DFT results

crystal & symmetry & observed & method & calculated energy gap [eV] \\
\hline
RaHfN$_{2}$ & Pna2$_{1}$ & - & DD-RSH-CAM with spin-orbit coupling & 2.9 \\
FeNiAl$_{2}$ & R$\bar{3}$m & - & DFT (r2SCAN) & 0.0 \\
LiCa6Cu22 & Fm-3m & - & DFT (r2SCAN) & 0.0 \\
MoCd$_{7}$As$_{16}$ & I222 & - & r2SCAN+rVV10 & 0.1 \\
Pt$_{4}$Al$_{3}$Ge$_{4}$ & R$\bar{3}$m & - & DFT (r2SCAN) & 0.0 \\
RbY$_{2}$AsTe$_{2}$ & P6$_{3}$/mmc & - & hybrid DFT (HSE06) & 0.9 \\
trilithium phosphate & I$\bar{4}$2m & Li3PO4 (Pnma): optical gap = 8.37 eV (single crystal, 78 K, optical absorption edge at K = 100 cm-1) & hybrid DFT (HSE06) & 8.0 \\
AlGeSe & R$\bar{3}$m & - & G0W0 with spin-orbit coupling & 1.0 \\
Na24AuV7Cl48 & C2/m & - & hybrid DFT (HSE06) & 2.0 \\
ZnSe & Pm-3n & ZnSe (F-43m): band gap = 2.58 eV (298 K) & hybrid DFT (HSE06) & 2.4 \\
BiScO$_{4}$ & P2/c & - & hybrid DFT (HSE06) & 2.6 \\
β-strontium cyanamide & R$\bar{3}$m & - & HSEsol & 4.3 \\
La$_{3}$CdAlS$_{7}$ & P6$_{3}$ & - & hybrid DFT (HSE06) & 3.3 \\
CdPt$_{4}$S$_{5}$ & I$\bar{4}$m2 & - & hybrid DFT (HSE06) & 1.7 \\
Cd$_{2}$O(CO$_{3}$) & Pnma & - & hybrid DFT (HSE06) & 3.3 \\
Be$_{6}$BPO$_{4}$N$_{4}$ & Pmn2$_{1}$ & - & hybrid DFT (HSE06) & 6.6 \\
triclinic GdGe15Te31I & P1 & - & r2SCAN+rVV10 & 0.5 \\
Na$_{11}$Nb$_{4}$O$_{16}$ & C2/m & - & hybrid DFT (HSE06) & 0.3 \\
KGa$_{5}$Ge$_{3}$Si$_{12}$Se$_{4}$ & P$\bar{3}$m1 & - & hybrid DFT (HSE06) & 0.9 \\
Ba$_{4}$Sr$_{2}$C$_{9}$ & C2/m & - & hybrid DFT (HSE06) & 0.9 \\
ordered In$_{0.5}$Al$_{0.5}$S & C2/c & - & hybrid DFT (HSE06) & 2.2 \\
CaThBr6 & Pmma & - & hybrid DFT (HSE06) & 3.3 \\
SrSi$_{2}$S$_{5}$ & I$\bar{4}$2d & - & hybrid DFT (HSE06) & 3.8 \\
Ba9Hg2Se9 & I4/mmm & - & DD-r2SCANH with spin-orbit coupling & 1.3 \\